At the r²SCAN level, HoVO4 (I41/amd) shows a largest spin moment on one atom of 3.889 μB.
At the r2SCAN+D3(BJ) level, tetragonal ordered K0.5Na0.5H (P4/mmm) shows a shear modulus (Hill average) of 15.34 GPa, a Young's modulus (Hill average) of 36.39 GPa, an energy of mixing from KH and NaH in the Fm-3m structure of 60.76 meV/atom, a Poisson's ratio (Hill average) of 0.186, a longitudinal speed of sound in a polycrystal of 5.183 km/s and a transverse speed of sound in a polycrystal of 3.219 km/s.
At the mBEEF level, a Ca-on-Ba substitution in MgZn2-type BaMg2 (substituted fraction x = 1/12) shows a density of states within about 0.4 eV of the Fermi level of 0.748 states/eV per atom.
According to HSE06, hexagonal Mg14NbGa (P-6m2) has a density of states within about 0.4 eV of the Fermi level of 0.352 states/eV per atom.
At the PBEsol level, a (110) film of Rh8Pt (about 11 Å thick ({100} on the underlying cubic axes), with Au for the outermost Rh) shows a work function of 5.38 eV.
According to HSE06, a neutral vacant S site (site 4 of 5) in monoclinic ordered Cd0.5Hg0.5S0.625Te0.375 (Pm) (supercell size: 32 atoms) has a calculated widest gap near the Fermi level of 0.689 eV and a calculated gap between filled and empty levels of 0.689 eV.
According to PET-OMat-S (machine-learned potential), trigonal PtNiAgAl3 (P3m1) has a bulk modulus of 120 GPa.
According to HSE06, a neutral vacant P site (next to 6 Hf and 3 Ti) in trigonal HfTiP (P31m) (27-atom supercell, elemental reference states) (remark: doubtful: it includes the strain energy of another functional's geometry) has a formation energy of 4.84 eV.
According to N12-SX, the alpha-uranium trioxide (10-10) surface (P-3m1) (13.0 Å slab) (remark: doubtful: the step to a band edge, which was taken from another method's bands, may not hold here) has a calculated band gap of 3.67 eV. In experiments on UO3 (P-3m1), the band gap is 2.26 eV (film, UV-vis spectroscopy).
At the MS-PBEl level, La3RhZn3Ge2 (P-62m) shows a density of states within about 0.4 eV of the Fermi level of 0.420 states/eV per atom.
According to r2SCAN+SOC, the trigonal Y3Ag2Al (10-10) surface (P-3m1) (4.4 Å slab) has a surface energy of 1.16 J/m².
According to HISS, the cubic FeCoAl2 (110) surface (Fm-3m) (4.0 Å slab) has a density of states within about 0.2 eV of the Fermi level of 0.216 states/eV per atom, a spin polarisation near the Fermi level of 28.02 % and a largest spin moment on one atom of 2.835 μB.
According to revTPSS, rhombohedral LaPd3RhHg (R3m) has a volume of 18.0 Å³ per atom.
At the r²SCAN level, hexagonal ordered Ba0.25Ca0.75Se (P6_3/mmc) shows a lattice constant a of 4.294 Å and a lattice constant c of 28.57 Å.
According to HSE06, the tetragonal MgAg2TiSe4 (100) surface (I-4) (11.8 Å slab) has a calculated band gap of 2.19 eV.
At the optB86b-vdW level, monoclinic ordered Zn0.25Cd0.25Hg0.5S0.75Se0.25 (Pm) (remark: doubtful: it includes the strain energy of another functional's geometry) shows an energy of mixing from Cd2Hg2S3Se and Zn2Hg2S3Se in the Pm structure of 3.597 meV/atom.